Computed values

AlInP$_{2}$ [P-4m2], +1% uniaxial strain along [001] by SevenNet-0 (machine-learned potential) → atomic volume 23.5 Å^3/atom
TaHfPb$_{2}$O$_{6}$ [P4/mmm] by LDA → atomic volume 13.3 Å^3/atom
Ca$_{3}$SbN [Pm-3m], +2% uniaxial strain along [110] by PBE → atomic volume 23.6 Å^3/atom; vs lab value: unstrained Ca3SbN (Pm-3m): volume = 22.87 Å³/atom (diffraction)
Si4C3Ge [Amm2], +0.8% uniaxial strain along [010] by SevenNet-0 (machine-learned potential) → atomic volume 12.7 Å^3/atom
rutile GeO2 [P42/mnm], -0.75% uniaxial strain along [110] by PBE → atomic volume 9.7 Å^3/atom; vs lab value: unstrained GeO2 (P42/mnm): volume = 9.20 Å³/atom (diffraction)
NiIrPt$_{2}$Ge$_{4}$ [Pm], at 1.5 GPa by PBE → atomic volume 15.6 Å^3/atom
lanthanum copper oxysulfide (LaCuOS) [P4/nmm], +0.5% biaxial strain in the (110) plane by PBE → atomic volume 17.2 Å^3/atom; vs lab value: unstrained LaCuOS (P4/nmm): volume = 17.00 Å³/atom (diffraction)
Sn$_{2}$GeSi [Pmm2] by r2SCAN → atomic volume 27.9 Å^3/atom
TaPb$_{2}$YO$_{6}$ [Amm2], +4.5% uniaxial strain along [010] by PBE → atomic volume 16.6 Å^3/atom
TiZrSr$_{2}$O$_{6}$ [Pmm2] by SevenNet-l3i5 (machine-learned potential) → atomic volume 13.8 Å^3/atom
W$_{2}$GaCuO$_{8}$ [C2/c], -2% biaxial strain in the (100) plane by r2SCAN → atomic volume 10.6 Å^3/atom
hafnium carbide (HfC) [P6$_{3}$/mmc], started as wurtzite by PET-MAD-S 1.6 (machine-learned potential) → atomic volume 14.9 Å^3/atom
wurtzite boron phosphide by WC → atomic volume 11.6 Å^3/atom; vs lab value: BP (F-43m): volume = 11.68 Å³/atom (diffraction)
sodium disilicate (Na$_{2}$Si$_{2}$O$_{5}$) [P4/mmm], -1% biaxial strain in the (100) plane by PBEsol → atomic volume 9.6 Å^3/atom; vs lab value: unstrained Na2Si2O5 (P21/c): volume = 13.64 Å³/atom (diffraction)
AlB2-type zirconium diboride [P6/mmm], -3.6% biaxial strain in the (0001) plane by PBE → atomic volume 9.7 Å^3/atom; vs lab value: unstrained ZrB2 (P6/mmm): volume = 10.18 Å³/atom (diffraction)
Nb$_{2}$Ta$_{3}$C$_{5}$ [R-3m] by PET-OMat-S (machine-learned potential) → atomic volume 11.3 Å^3/atom